Task: estimate the GGA-PBE result for Ru3LaSi2 (P6/mmm, No. 191).
Answer: lattice constant a 5.701 Å, lattice constant c 3.593 Å, density 8.183 g/cm³, mean distance to the nearest neighbour 2.579 Å, shortest distance from Ru to its first shell of neighbours 2.436 Å and longest distance from Ru to its first shell of neighbours 2.436 Å
In experiments on it, a = 5.676, c = 3.558 Å (powder XRD at room temperature).

Task: estimate the GGA-PBE result for TiTaC2 (P4/mmm).
Answer: bulk modulus 291 GPa

Q: What does GGA-PBEsol give for RuPdCoFe (Pmmm, No. 47) (at the lattice parameters of FeCoPdNi)?
A: The density of states within about 0.2 eV of the Fermi level is 1.181 states/eV per atom, the mean Fermi velocity is 3.123 10⁵ m/s, the spin polarisation near the Fermi level is 12.81 % and the largest spin moment on one atom is 2.298 μB.

Q: What does GGA-PBEsol give for InYOSe (R3m, No. 160)?
A: The calculated band gap is 1.06 eV.

Q: What does PET-MAD-S 1.6 (machine-learned potential) give for ordered Si0.5Ge0.5 (Pmm2, No. 25) (under biaxial strain of +3% in the (001) plane)?
A: The lowest optical phonon at the zone centre (negative if imaginary) is 76.04 cm⁻¹.

Q: What does PET-MAD-S 1.6+D3(BJ) (machine-learned potential) give for ZnSiO3 (C2/m) (+2% uniaxial strain along [010]) (remark: without LO-TO splitting)?
A: The top optical phonon is 935 cm-1.

Q: What does GGA-PBE give for SnTiPb2O6 (R3m, No. 160) (at the lattice parameters of Pb2ZrSnO6)?
A: The mean distance to the nearest neighbour is 2.079 Å and the mean distance from the Ti site to its 6 nearest neighbours is 2.059 Å.

Task: estimate the GGA-PBE result for orthorhombic PtSi (Pnma).
Answer: density of states within about 0.2 eV of the Fermi level 0.241 states/eV per atom

Task: estimate the SevenNet-l3i5 (machine-learned potential) result for ordered Cd0.4Hg0.6Se0.4Te0.6 (Cm, No. 8).
Answer: energy of formation -0.32 eV/atom

Task: estimate the GGA-PBE result for AlIn2N3 (Cmc21, No. 36) (under biaxial strain of +2% in the (001) plane).
Answer: volume 14.4 Å³/atom

Q: What does MACE-MPA-0 (machine-learned potential) give for Hf2LaNaO6 (Amm2, No. 38) (at 4 GPa)?
A: The volume is 13.6 Å³/atom.

Task: estimate the MS2 result for CdCu2GeO4 (I4mm, No. 107) (remark: doubtful: it includes the strain energy of another functional's geometry).
Answer: energy of formation -0.77 eV/atom